Compound & Space group & Case & Functional & Remark & Result & experimental value \\
\hline
famatinite In0.25Ga0.75As & - & - & DFT (r2SCAN) & without LO-TO splitting & highest phonon wavenumber at q = 0 (without LO–TO splitting) 265 cm-1 & - \\
NiPtAs2 & P-3m1 & - & DFT (r2SCAN) & - & enthalpy of formation -0.29 eV atom⁻¹ & - \\
Ta2Nb4C3 & P-3m1 & - & BLYP & doubtful: it includes the strain energy of another functional's geometry & enthalpy of formation -0.56 eV atom⁻¹ & - \\
As3LiSi2 & Imm2 & - & DFT (r2SCAN) & - & V/N 21.5 Å3/atom & - \\
BIn2P3 & I-4m2 & - & AM05 & - & enthalpy of formation 0.06 eV atom⁻¹ & - \\
In2Rh3S2 & R-3m & - & DFT (r2SCAN) & - & DOS within ~0.2 eV of E_F 0.433 states/eV per atom & - \\
AsNbSc & P4/nmm & - & PET-OMAD-S (machine-learned potential) & - & lowest zone-centre optic mode frequency (negative when imaginary) 124.9 cm-1 & - \\
C2InTi4Zn & P-6m2 & - & rVV10+U & - & computed bandgap 0.00 eV & - \\
WSe3 & Im-3 & - & HISS & - & V/N 21.9 Å3/atom & - \\
Cl2Cu2I2Zn & Cmm2 & - & hybrid DFT (HSE06) & - & hole eff. mass (directional harmonic avg.) 0.895 m₀; Cu2ZnI4–Cu2ZnCl4 mixing energy (P-42m endmembers as reference) 11.61 meV atom⁻¹ & - \\
BaBi2CaZn & Cmc21 & +0.5% biaxial strain in the (001) plane & vdW-DF3-opt2 & - & V/N 32.7 Å3/atom & - \\
BLiMgN2 & I-4m2 & - & DFT (PBEsol) & - & static k value 5.6 & - \\
AuGeMn2 & P4/mmm & - & r2SCAN+rVV10 & - & DOS within ~0.2 eV of E_F 0.366 states/eV per atom; Fermi-surface average of v_F 6.369 10⁵ m/s; near-E_F spin polarization -18.38 %; largest local magnetic moment (spin contribution) 4.140 Bohr magnetons & - \\
Pt3Zn & P-6m2 & - & WC & - & DOS within ~0.2 eV of E_F 0.843 states/eV per atom; Fermi-surface average of v_F 4.687 10⁵ m/s & - \\
AcK2LaS4 & P2/m & - & hybrid DFT (HSE06) & - & computed direct band gap 3.657 eV; hole eff. mass (directional harmonic avg.) 0.764 m₀ & - \\
BeMg3SSeTe2 & Cm & - & PBEsol+D3(BJ) & - & electron band mass 0.22 m₀ & - \\
mercury(II) selenide & P3221 & -0.75% uniaxial strain along [1-100] & DFT (PBEsol) & without LO-TO splitting & highest phonon wavenumber at q = 0 (without LO–TO splitting) 211 cm-1 & unstrained HgSe (F-43m): highest zone-centre phonon 133 cm⁻¹ (90 K, Raman scattering) \\
C3HfNbV & P-3m1 & - & hybrid DFT (HSE06) & - & DOS within ~0.4 eV of E_F 0.263 states/eV per atom & - \\
GaIn4Sb3Te3 & Pmm2 & - & DFT (PBEsol) & - & V/N 34.0 Å3/atom & - \\
In4AlSb5 & I-4m2 & - & DFT (PBEsol) & - & G_VRH 22.01 GPa; Young's modulus (Voigt–Reuss–Hill average) 56.70 GPa; stiffness matrix element C11 78.30 GPa; stiffness matrix element C12 21.28 GPa; stiffness matrix element C13 34.58 GPa; stiffness matrix element C33 63.56 GPa & - \\
HfMoTi2S8 & P3m1 & - & r2SCAN+rVV10 & - & D_calc 4.421 g/cm³; ⟨d_NN⟩ 2.449 Å; lattice parameter a 3.430 Å; unit-cell edge length c 23.10 Å; mean distance d_avg of the 6 nearest atoms from the Mo site 2.452 Å & - \\
ScCo2Sn & Fm-3m & +3% biaxial strain in the (001) plane & DFT (r2SCAN) & - & net spin moment 0.32 μB per atom & unstrained ScCo2Sn (Fm-3m): saturation moment per atom 0.255 μB (at 4.2 or 5 K) \\
AsGa2In2P3 & Cmm2 & - & M06-SX & - & computed direct band gap 1.571 eV & - \\
dilithium oxide & Fm-3m & +2.4% uniaxial strain along [110] & PET-OMAD-S (machine-learned potential) & - & Tr(κ_L)/3 at 300 K 16.23 W m-1 K-1; average lattice thermal conductivity of the isotopically pure crystal at 300 K 16.62 W m-1 K-1 & - \\
GeO8Si2Sn & Immm & - & DFT-LDA & - & V/N 9.1 Å3/atom & - \\
Ag5ScSi & P4/mmm & - & DFT-LDA & - & V/N 17.2 Å3/atom & - \\
Be2GeP4Si & I-4 & - & GAM & - & electron band mass 0.35 m₀ & - \\
HfIr2Ga & I4/mmm & - & HSE12s & - & computed bandgap 0.00 eV & - \\
CoNiZn2 & P4/mmm & - & rSCAN & - & computed bandgap 0.00 eV & - \\
Ge3Nb4Ni4Si & I4mm & +0.75% uniaxial strain along [110] & DFT (PBEsol) & - & lowest zone-centre optic mode frequency (negative when imaginary) 109.4 cm-1 & - \\
CSiTi2 & P4/mmm & +1% uniaxial strain along [100] & DFT-LDA & - & DOS within ~0.2 eV of E_F 0.209 states/eV per atom; Fermi-surface average of v_F 3.291 10⁵ m/s; ΔE vs. the undeformed cell 0.901 meV atom⁻¹; uniaxial stress (tension positive) 2.234 GPa & - \\
Ta2Ni & I4/mmm & - & DFT (PBEsol) & - & DOS within ~0.2 eV of E_F 0.932 states/eV per atom; Fermi-surface average of v_F 3.894 10⁵ m/s & - \\